Calculations on CdSb2 (Pna2_1) with HSE06 hybrid DFT yield an ω_max(Γ) of the simulation cell of 186.3 cm^-1. With r2SCAN meta-GGA, we obtain for Cd5HgSe8Zn2 (P3m1) (remark: without LO-TO splitting) a maximum zone-center phonon frequency (no LO-TO splitting) of 226 cm^-1. Calculations on AlAuSr2 (Amm2) with DFT (PBEsol) yield an electrical resistivity at 300 K of 36 micro-ohm cm. With PET-OMat-S (machine-learned potential), we obtain for STeZn2 (R3m) (shear strain of +3.6% between the [0001] and [1-100] directions) a strain energy of 2.178 meV/atom and a tangential stress of 0.800 GPa. With r2SCAN meta-GGA, we obtain for Al2Cu2Ru (Cm) an enthalpy of formation of -0.3 eV/atom. With RS-DDH+SOC, we obtain for LaBiAl2O6 (Imm2) a computed minimum direct energy gap of 4.889 eV. With r2SCAN meta-GGA, we obtain for Ag4BrCl3 (I-42m) (uniaxial strain ∥ [001]: -1.5%) an atomic volume of 28 A^3/atom. Calculations on AgGaO4Sn (I-4) with HSE06 hybrid DFT yield a lowest zone-center optical phonon frequency (negative if imaginary) of 56.25 cm^-1. Calculations on AgAuCl6 (R-3) with HSE06 hybrid DFT yield a computed band gap Eg of 1.6 eV. With PET-OMat-S (machine-learned potential), we obtain for C2Ge5Sn (Cmm2) (at p = 8 GPa) (remark: doubtful: it relaxed to a cell whose proportions differ from the given one's by over 8%) an atomic volume of 17 A^3/atom. Calculations on CdTe2Zn (Pmc2_1) (shear strain of +4.5% between the [100] and [001] directions) with r2SCAN meta-GGA yield an average distance from each atom to its closest neighbor of 2.693 Å, a smallest first-neighbour distance of zinc of 2.645 Å and a longest Zn bond length in the first coordination shell of 2.683 Å. With WC, we obtain for LiSr (P4/mmm) a computed band gap Eg of 0.0 eV. Calculations on As4Ca4HgZn3 (P1) with DFT (PBEsol) yield a directional harmonic mean hole mass ⟨1/mh*⟩⁻¹ of 0.624 m₀, a GH of 25.47 GPa, a Young's modulus E in the Hill approximation of 66.16 GPa, an ω_max(Γ) of the simulation cell of 223.7 cm^-1, a ΔE_mix vs. C2/m CaZnAs and C2/m CaHgAs of -5.902 meV/atom and a ν (Hill average) of 0.299. Calculations on CFeN2 (R-3m) (same cell size and shape as MnCN2) with r2SCAN+rVV10 yield a magnetization M of 0.0 μB/atom. Experiment gives HCl (Cmc21) at ambient pressure a highest zone-centre phonon of 2748 cm⁻¹ (77 K, vibrational spectroscopy). Calculations on HCl (Cmc21) (at 1 GPa) with DFT-LDA (remark: without LO-TO splitting) yield a maximum zone-center phonon frequency (no LO-TO splitting) of 1760 cm^-1. Calculations on AlGa3P3Sb (R3m) with DFT (PBEsol) yield a c44 of 36.60 GPa, a ν (Hill average) of 0.274, a HV (empirical estimate) of 5.796 GPa, a polycrystalline P-wave velocity of 5.401 km s⁻¹, a polycrystalline shear wave velocity of 3.015 km s⁻¹ and an elastic-constant Debye temperature TD of 355.8 K. With DFT (PBEsol), we obtain for AsBaH (R3m) a directional harmonic mean hole mass ⟨1/mh*⟩⁻¹ of 0.258 m₀, a GH of 17.70 GPa, a Young's modulus E in the Hill approximation of 44.95 GPa, a c11 of 61.24 GPa and a c12 of 21.64 GPa. Calculations on AuCuPt2 (I4/mmm) with r2SCAN meta-GGA yield an enthalpy of formation of 0.0 eV/atom. Calculations on Nb3Zn (Pm-3n) with BEEF-vdW yield an enthalpy of formation of 0.0 eV/atom. Calculations on Al2LaPt3 (P6/mmm) with rMS-RPBEl yield a computed band gap Eg of 0.0 eV. With PET-OMat-S (machine-learned potential), we obtain for W2IrPt (P4/mmm) an atomic volume of 15 A^3/atom. Calculations on Ga3HfRh6Zr2 (Immm) with r2SCAN meta-GGA yield an electronic density of states near the Fermi level (within about 0.4 eV) of 0.290 states/eV per atom, an ω_max(Γ) of the simulation cell of 225.2 cm^-1 and a ΔE_mix vs. I4/mmm HfRh2Ga and I4/mmm ZrRh2Ga of -0.135 meV/atom. With HISS, we obtain for Cr4N (Cmmm) (remark: doubtful: it relaxed to a cell whose proportions differ from the given one's by over 8%; without LO-TO splitting) a maximum zone-center phonon frequency (no LO-TO splitting) of 736 cm^-1. Calculations on F4MoN2 (P-1) (at p = 4 GPa) with HSE06 hybrid DFT yield a max. atomic spin moment ms of 1.215 μ_B. With DFT (PBEsol), we obtain for AuCu (C2/m) an electronic density of states near the Fermi level (within about 0.4 eV) of 0.294 states/eV per atom. With DFT-LDA, we obtain for AuIrMnPt (Pmmm) (remark: not the ground state) an enthalpy of formation of 0.1 eV/atom. With r2SCAN+SOC, we obtain for B2GaInP3Sb (Cm) (remark: doubtful: it includes the strain energy of another functional's geometry) an enthalpy of formation of 0.0 eV/atom. Calculations on InGa4P3As2 (I-4m2) with r2SCAN meta-GGA yield an atomic volume of 22 A^3/atom. Calculations on BCNi4 (P4/mmm) with vdW-DF-cx yield a computed band gap Eg of 0.0 eV. With HLE16, we obtain for In2Ga2AsP2Sb (P2) (at 1 GPa) a computed minimum direct energy gap of 0.453 eV. Calculations on FeSi (Pm-3m) (+1% equibiaxial strain in (001)) with HSE06 hybrid DFT yield an atomic volume of 10 A^3/atom. With SOGGA, we obtain for MgZn2Zr (P4/mmm) an enthalpy of formation of -0.2 eV/atom.